Simulation summary

CaMg3 (Fm-3m) / r²SCAN / lattice constant a 7.453 Å / density 1.812 g/cm³ / mean distance to the nearest neighbour 3.227 Å
monoclinic MgCu$_{2}$Al (#12) / PBEsol / lattice constant a 6.028 Å / lattice constant b 6.004 Å / lattice constant c 3.033 Å / density 5.395 g/cm³ / mean distance to the nearest neighbour 2.612 Å / mean distance from Al to its 12 nearest neighbours 2.744 Å
monoclinic Co$_{2}$NiSi$_{3}$P$_{6}$ (#5) / r²SCAN / lattice constant a 11.80 Å / lattice constant b 4.970 Å / lattice constant c 7.305 Å / density 3.736 g/cm³ / mean distance to the nearest neighbour 2.180 Å / β of the conventional cell 112.1 °
In5P4Sb (Cm), +1% uniaxial strain along [100] / r²SCAN / lattice constant a 14.28 Å / lattice constant b 4.263 Å / lattice constant c 10.46 Å / density 4.938 g/cm³ / mean distance to the nearest neighbour 2.588 Å / shortest distance from P to its first shell of neighbours 2.560 Å
Y3TaO7 (C2221) / r²SCAN / lattice constant a 7.506 Å / lattice constant b 10.49 Å / lattice constant c 7.431 Å / density 6.353 g/cm³ / mean distance to the nearest neighbour 2.092 Å [experiment: a = 7.424, b = 10.476, c = 7.452 Å (diffraction, on the paper's own axes)]
monoclinic Ti$_{2}$NbV$_{2}$Fe (#12), -3% (100) biaxial strain / r²SCAN / lattice constant a 8.460 Å / lattice constant b 4.972 Å / lattice constant c 4.770 Å / density 6.583 g/cm³ / mean distance to the nearest neighbour 2.534 Å / shortest distance from Ti to its first shell of neighbours 2.765 Å
tetragonal Na$_{2}$MgSnSe$_{4}$ (#82), P = 1.5 GPa / r²SCAN / lattice constant a 6.916 Å / lattice constant c 9.089 Å / density 3.857 g/cm³ / mean distance to the nearest neighbour 2.615 Å / shortest distance from Sn to its first shell of neighbours 2.523 Å / longest distance from Sn to its first shell of neighbours 2.523 Å
trigonal Be$_{6}$S$_{5}$O (#157) / r²SCAN / lattice constant a 5.743 Å / lattice constant c 5.438 Å / density 2.463 g/cm³ / mean distance to the nearest neighbour 1.920 Å / shortest distance from Be to its first shell of neighbours 1.718 Å / longest distance from Be to its first shell of neighbours 2.077 Å
monoclinic Sr$_{2}$N$_{2}$Cl (#15), -2% (001) biaxial strain / r²SCAN / lattice constant a 14.36 Å / lattice constant b 4.022 Å / lattice constant c 6.872 Å / density 4.092 g/cm³ / mean distance to the nearest neighbour 2.069 Å / shortest distance from N to its first shell of neighbours 1.312 Å
tetragonal La$_{6}$MnZnN$_{2}$ (#139), +2.4% (110) biaxial strain / PBEsol / lattice constant a 5.368 Å / lattice constant c 16.56 Å / density 6.839 g/cm³ / mean distance to the nearest neighbour 2.613 Å / shortest distance from Zn to its first shell of neighbours 3.203 Å / longest distance from Zn to its first shell of neighbours 3.203 Å
orthorhombic RhPt$_{5}$ (#65), -1.5% (010) biaxial strain / r²SCAN / lattice constant a 3.855 Å / lattice constant b 11.99 Å / lattice constant c 3.860 Å / density 20.07 g/cm³ / mean distance to the nearest neighbour 2.728 Å / shortest distance from Pt to its first shell of neighbours 2.728 Å
cubic Be$_{5}$Pt (#216) / r²SCAN / lattice constant a 5.963 Å / density 7.522 g/cm³ / mean distance to the nearest neighbour 2.224 Å / shortest distance from Be to its first shell of neighbours 2.100 Å / longest distance from Be to its first shell of neighbours 2.582 Å [experiment: a = 5.971 Å (single crystal, single-crystal X-ray diffraction)]
orthorhombic AlGa$_{2}$NAs$_{2}$ (#44), uniaxial strain ∥ [100]: +1.5% / r²SCAN / lattice constant a 3.761 Å / lattice constant b 3.775 Å / lattice constant c 15.35 Å / density 5.033 g/cm³ / mean distance to the nearest neighbour 2.226 Å / shortest distance from Al to its first shell of neighbours 2.037 Å
Ti3RuRh2 (P4/mmm) / r²SCAN / lattice constant a 3.105 Å / lattice constant c 9.099 Å / density 8.529 g/cm³ / mean distance to the nearest neighbour 2.658 Å / mean distance from Ru to its 8 nearest neighbours 2.656 Å
monoclinic TeO$_{2}$ (#5) / PBEsol (remark: doubtful) / lattice constant a 7.139 Å
monoclinic HgZn$_{2}$CdTe$_{4}$ (#6) / HSE06 / lattice constant a 6.353 Å / lattice constant b 4.482 Å / lattice constant c 8.993 Å / density 6.187 g/cm³ / mean distance to the nearest neighbour 2.702 Å / β of the conventional cell 90.03 °